Calculated properties

r²SCAN+rVV10 predicts that orthorhombic La$_{2}$Co$_{3}$ (space group Cmce) (ε_[001] = +2.4%, uniaxial) has a density of electronic states g(E) within roughly 0.2 eV on either side of the Fermi level of 0.877 states/eV per atom, a spin polarization around the Fermi energy of -29.49 % and a maximum local spin moment of 1.301 μ_B. In the lab, unstrained La2Co3 (Cmce) shows an ordered moment of 0.35 μB (powder, for Co, neutron diffraction).
r²SCAN gives hexagonal La$_{2}$AlAs$_{3}$ (space group P$\bar{6}$m2) a density of electronic states g(E) within roughly 0.2 eV on either side of the Fermi level of 0.367 states/eV per atom.
LDA (VWN) gives orthorhombic Mo$_{2}$Re (space group Fmmm) (ε$_{biax}$ = +2% in the (001) plane, all other strains zero) a density of electronic states g(E) within roughly 0.2 eV on either side of the Fermi level of 0.924 states/eV per atom and an average electron speed at the Fermi level of 6.244 10⁵ m/s.
PBEsol predicts that rhombohedral Ti$_{2}$Zr$_{2}$MoC$_{5}$ (space group R3m) (ε$_{biax}$ = +3% in the (0001) plane, all other strains zero) has a density of electronic states g(E) within roughly 0.2 eV on either side of the Fermi level of 0.287 states/eV per atom, an energy relative to the unstrained structure of 37.03 meV/atom and an average in-plane normal stress (+ tensile, − compressive) of 16.81 GPa.
PBE predicts that tetragonal SnCd$_{2}$Se$_{3}$ (space group I4/mmm) ((100) in-plane biaxial strain of +2.4%) has a density of electronic states g(E) within roughly 0.2 eV on either side of the Fermi level of 0.191 states/eV per atom, an energy relative to the unstrained structure of 7.754 meV/atom and an average in-plane normal stress (+ tensile, − compressive) of 2.058 GPa.
BLYP predicts that hexagonal ScReC$_{2}$ (space group P6$_{3}$/mmc) has a density of electronic states g(E) within roughly 0.2 eV on either side of the Fermi level of 0.059 states/eV per atom.
r²SCAN predicts that hexagonal TiNbAlC (space group P$\bar{6}$m2) (ε$_{biax}$ = +1.6% in the (0001) plane, all other strains zero) has a density of electronic states g(E) within roughly 0.2 eV on either side of the Fermi level of 0.351 states/eV per atom, an energy relative to the unstrained structure of 9.085 meV/atom and an average in-plane normal stress (+ tensile, − compressive) of 6.279 GPa.
WC predicts that Al2PSb (space group P4/mmm) (at 3 GPa) has a density of electronic states g(E) within roughly 0.2 eV on either side of the Fermi level of 0.491 states/eV per atom.